Calculated properties

We ran HSE06 on Zr4RhGe [I422] and found that its formation energy is -0.71 eV/atom. When ZrV₂B₆ [P6/mmm, No. 191] (on the lattice of NbV2B6) is calculated with PBEsol, the density of states within about 0.2 eV of the Fermi level is 0.341 states/eV per atom. We ran HSE06 on Tl₂SCl₄IBr [I4mm, No. 107] (on the lattice of Cs2SCl4IBr) and found that its calculated band gap is 2.38 eV. When BaSr₂La [P4/mmm, No. 123] is calculated with LDA, the density of states within about 0.2 eV of the Fermi level is 1.522 states/eV per atom and the mean Fermi velocity is 1.939 10⁵ m/s. When SnAs (Fm-3m) is measured, a = 5.724 Å (powder X-ray diffraction). We ran r2SCAN on NaCl-type SnAs and found that its lattice constant a is 5.754 Å, its density is 6.750 g/cm³, its mean distance to the nearest neighbour is 2.877 Å and its mean distance from Sn to its 6 nearest neighbours is 2.877 Å. We ran LDA on Pb₅Ge₂Si₃ [Imm2, No. 44] and found that its volume is 27.9 Å³/atom. When BePbGe₂P₄ [I4̄, No. 82] is calculated with MACE-MPA-0 (machine-learned potential) (remark: without LO-TO splitting), the highest zone-center phonon frequency is 495 cm-1. When InSc₂Zr [P4/mmm, No. 123] is calculated with PET-MAD-S 1.6 (machine-learned potential), the shear modulus (Hill average) is 30.92 GPa, the Young's modulus (Hill average) is 79.64 GPa, the elastic constant C11 is 105.6 GPa, the elastic constant C12 is 20.20 GPa, the elastic constant C13 is 59.32 GPa and the elastic constant C33 is 76.30 GPa. When Ta₂InAl [I4̄m2, No. 119] is calculated with MACE-MPA-0 (machine-learned potential), the volume is 17.7 Å³/atom. When unstrained InP (F-43m) is measured, the band gap is 1.35 eV (300 K). When ZB InP (+3.6% shear strain between [001] and [110]) is calculated with r2SCAN+D3(BJ), the calculated band gap is 0.95 eV. When Ti2MoNbC4 [P4mm] is calculated with HSE06, the calculated band gap is 0.00 eV. When ZnGa2PbN4 [Pmm2] is calculated with HSE12, the calculated smallest direct gap is 0.756 eV.